LDA run on InGaAlAs3 (space group #8) finished: electron effective mass m* = 0.04 mₑ
GFN1-xTB (tight binding) run on SnSi3C2Ge2 (space group #8) finished: volume per atom = 17.0 A^3/atom
GGA-PBEsol run on Sn3SiC4 (space group #215), (001) plane strained biaxially by -0.75% finished: ε(0) = 13.1
PET-OMat-S (machine-learned potential) run on ilmenite-type manganese metastannate, (0001) plane strained biaxially by -3% finished: volume per atom = 12.2 A^3/atom [measured: unstrained MnSnO3 (R-3): volume 12.02 Å³/atom (diffraction)]